Simulation summary

Q: What does HSE give for trigonal Sn3Ge2Si3 (space group P3m1, #156) (at 0.5 GPa)?
A: The calculated band gap is 0.0 eV.

Q: What does evGW@r2SCAN give for tetragonal AlNaSe2 (space group I-42d, #122)?
A: The calculated band gap is 4.9 eV.

Q: What does HSE give for hexagonal PtRuTi (space group P6_3/mmc, #194)?
A: The calculated band gap is 0.0 eV.

Task: estimate the r2SCAN+rVV10 result for orthorhombic AuPd5Ta4 (space group Cmmm, #65).
Answer: calculated band gap 0.0 eV

Q: What does DD-r2SCANH give for γ-CuBr (space group F-43m, #216) (at 0.5 GPa)?
A: The calculated band gap is 1.7 eV.
In experiments on CuBr (zincblende, F-43m) at ambient pressure, the band gap is 3.1 eV.

Q: What does r2SCAN+D3(BJ) give for orthorhombic La2I5Br (space group Amm2, #38)?
A: The calculated band gap is 2.3 eV.

Task: estimate the LDA result for MnP-type PtGe (space group Pnma) (-0.75% biaxial strain in the (100) plane).
Answer: calculated band gap 0.0 eV
When unstrained PtGe (B31, Pnma) is measured, the band gap is 0 eV (a metal, no gap).

Q: What does HSE give for hexagonal AlZnMo4C2 (space group P-6m2, #187)?
A: The calculated band gap is 0.0 eV.

Task: estimate the r2SCAN+rVV10 result for rhombohedral Zn2Be3S5 (space group R3m, #160).
Answer: calculated band gap 2.9 eV

Task: estimate the LDA (VWN) result for monoclinic TlKRb2I4 (space group P2/m, #10) (+1.2% axial strain in the [100] direction).
Answer: calculated band gap 3.3 eV

Q: What does HSE give for cubic MgPt4Ba (space group F-43m, #216)?
A: The calculated band gap is 0.0 eV.

Task: estimate the r²SCAN result for TlNO3 (space group R3m) (remark: doubtful: it relaxed to a cell whose proportions differ from the given one's by over 8%).
Answer: calculated band gap 3.4 eV

Task: estimate the HSE result for orthorhombic TaGaO4 (space group Cmmm, #65) (+1% axial strain in the [010] direction).
Answer: calculated band gap 3.7 eV
In the lab, unstrained TaGaO4 (P2/c) shows a band gap of 4.61 eV (powder, diffuse reflectance).

Q: What does HSE give for LuGaO3 (space group Imma)?
A: The calculated band gap is 5.3 eV.

Q: What does HSE give for Cd2HgZn3S6 (space group P3m1) (+2% biaxial strain in the (10-10) plane)?
A: The calculated band gap is 1.7 eV.

Task: estimate the HSE result for cubic NiYLiSi (space group F-43m, #216).
Answer: calculated band gap 0.9 eV

Q: What does r²SCAN give for orthorhombic NiIr2La2 (space group Immm, #71) ((001) plane strained biaxially by +4.5%, remaining dimensions unchanged)?
A: The calculated band gap is 0.0 eV.

Q: What does DSH give for trigonal MgBaO2 (space group P3_121, #152)?
A: The calculated band gap is 6.3 eV.

Task: estimate the r²SCAN result for ZrV3C4 (space group Pm-3m) (on the lattice of ZrTa3C4).
Answer: calculated band gap 0.0 eV

Q: What does revTPSS give for tetragonal ZnMg2O3 (space group I4/mmm, #139)?
A: The calculated band gap is 2.4 eV.

Q: What does RS-DDH give for monoclinic Mg2Si2PAs3 (space group C2, #5)?
A: The calculated band gap is 1.8 eV.

Q: What does HSE give for β-LiAl (space group Fd-3m) (+2.25% biaxial strain in the (110) plane)?
A: The calculated band gap is 0.0 eV.
In experiments on unstrained LiAl (NaTl type, Fd-3m), the band gap is 0 eV (metallic, no gap).

Task: estimate the r²SCAN result for monoclinic TiHfO4 (space group P2_1/m, #11) (cell parameters taken from HfSnO4).
Answer: calculated band gap 3.3 eV
Experiment gives TiHfO4 (orthorhombic, Pbcn) an optical gap of 3.42 eV (film, as deposited, indirect allowed transition, XPS Hf:Ti 0.48:0.52, optical absorption).

Task: estimate the HSE result for h-MgO (space group P6_3/mmc, #194).
Answer: calculated band gap 5.0 eV
In experiments on MgO (rocksalt, Fm-3m), the band gap is 7.5 eV (direct).